First-principles data

CuAlTe2 (I-42d), +2.4% uniaxial strain along [110], other dimensions held / DFT (PBE) / lowest zone-centre optic mode frequency (negative when imaginary) 58.04 1/cm
NbSSe (P-6m2, hexagonal) / PBE+D3(BJ) / atomic volume 19.9 Å^3/atom
Ga2O3 (R3m), on the lattice of Al2O3 / r2SCAN meta-GGA / lowest zone-centre optic mode frequency (negative when imaginary) 144.7 1/cm
BiPb2AsO6 (P4/mmm, tetragonal) / DFT (PBEsol) (remark: doubtful) / mean As-site bond distance (CN = 2) 1.918 angstrom
PtSn3S7Se (R3m, rhombohedral), +1% strain along the [0001] axis, no transverse cell relaxation / DFT (PBE) / hole effective mass (harmonic mean over directions) 0.893 m_0
GeNbCSn (P3m1, trigonal) / r2SCAN meta-GGA / atomic volume 18.6 Å^3/atom
ordered SnS1.25Se0.75 (P3m1, trigonal), (0001) plane strained biaxially by +2.4% / PBE+D3(BJ) / strain energy 10.63 meV/atom / mean biaxial stress (tension positive) 2.915 GPa
hafnium nitride (P63/mmc, hexagonal) / DFT-LDA / density of states within about 0.2 eV of the Fermi energy 0.254 states/eV per atom
sodium yttrium fluoride (R-3m, rhombohedral) / DFT (PBE) (remark: doubtful) / hole effective mass (harmonic mean over directions) 2.185 m_0
Ga2InN3 (P3m1, trigonal) / r2SCAN meta-GGA / bulk elastic modulus 169 GPa
KRbAu2 (Fm-3m) / DFT (PBE) / formation energy -0.28 eV/atom
Sn2GeTe3 (P-3m1, trigonal) / PET-MAD-S 1.6 (machine-learned potential) / formation energy -0.18 eV/atom
Hf2AlKO6 (P4/mmm, tetragonal) / MACE-MPA-0 (machine-learned potential) (remark: without LO-TO splitting) / maximum zone-center phonon frequency (no LO-TO splitting) 818 1/cm
WTiYbO6 (P4mm, tetragonal) / SevenNet-l3i5 (machine-learned potential) / atomic volume 13.1 Å^3/atom
CrHf3C2N2 (P4mm, tetragonal) / DFT (PBE) / formation energy -1.06 eV/atom
CoTeO4 (P21/c) / PBE+U / total magnetic moment per atom 0.00 μ_B/atom
Ge2Sc2O5 (P-3m1, trigonal) / rev-vdW-DF2 / atomic volume 13.1 Å^3/atom
V4C3N (Pm-3m, cubic) / r2SCAN meta-GGA / density of states within about 0.2 eV of the Fermi energy 0.556 states/eV per atom
Cd2ScKF8 (Cm, monoclinic), +1.5% strain along the [010] axis, no transverse cell relaxation / DFT (PBE) / calculated band-gap energy 3.61 eV
Ca2PI (R-3m, rhombohedral), -1.2% strain applied along the [11-20] axis / DFT (PBE) / a-axis length 4.305 angstrom / c 22.52 angstrom / volumetric mass density 3.305 g/cc / mean nearest-neighbour (NN) spacing 2.985 angstrom / shortest Ca nearest-neighbour distance 2.847 angstrom / longest Ca bond length in the first coordination shell 2.863 angstrom; vs measured: unstrained Ca2PI (R-3m): a = 4.31 Å
Li5AuCl6 (R3, rhombohedral) / PBE0@PBE / calculated direct band gap 4.739 eV
CSi2 (Imma, orthorhombic) / DFT (PBEsol) / volumetric mass density 2.703 g/cc / mean nearest-neighbour (NN) spacing 2.013 angstrom / a-axis length 3.121 angstrom / lattice parameter b 3.600 angstrom / c 14.92 angstrom / mean C-site bond distance (CN = 4) 1.917 angstrom
Ruddlesden–Popper Ti2Sr3O7 (I4/mmm, tetragonal), (001) plane strained biaxially by +1% / DFT (PBE) / a-axis length 3.974 angstrom / c 20.33 angstrom / volumetric mass density 4.867 g/cc / mean nearest-neighbour (NN) spacing 2.126 angstrom / shortest O nearest-neighbour distance 1.952 angstrom / longest O bond length in the first coordination shell 1.992 angstrom; vs measured: unstrained Ti2Sr3O7 (I4/mmm): a = 3.899, c = 20.31 Å (X-ray and neutron powder diffraction)
ordered Mg0.75Zn0.25O (R-3m, rhombohedral) / SevenNet-l3i5 (machine-learned potential) / energy difference ΔE with respect to the P4/mmm phase 2.45 meV/atom
rock-salt InP (Fm-3m), on the lattice of InAs / DFT (PBEsol) (remark: without LO-TO splitting) / maximum zone-center phonon frequency (no LO-TO splitting) 108 1/cm; vs measured: unstrained InP (zinc blende (B3), F-43m): highest zone-centre phonon 306.9 cm⁻¹ (confocal micro-Raman)
TaTi (Cmmm, orthorhombic) / SCAN (remark: doubtful: it includes the strain energy of another functional's geometry) / energy difference ΔE with respect to the P-3m1 phase -104.7 meV/atom
Cr7Ta6 (R-3m, rhombohedral) / TPSS (remark: doubtful: it includes the strain energy of another functional's geometry) / formation energy -0.05 eV/atom
chromium ferrite (Imma, orthorhombic) / PBE+U / atomic volume 11.2 Å^3/atom
Zn5HgSe2Te4 (P3m1) / PET-MAD-S 1.6 (machine-learned potential) (remark: without LO-TO splitting) / maximum zone-center phonon frequency (no LO-TO splitting) 227 1/cm
ordered Sc0.6In0.2Al0.2N (Cm, monoclinic) / PET-OMAD-S (machine-learned potential) / formation energy -1.42 eV/atom
VTa2N3 (P-6m2, hexagonal) / DFT (PBE) / atomic volume 10.3 Å^3/atom
Ge2Sb2O5 (P-3m1, trigonal) / rev-vdW-DF2 / density of states within about 0.2 eV of the Fermi energy 0.092 states/eV per atom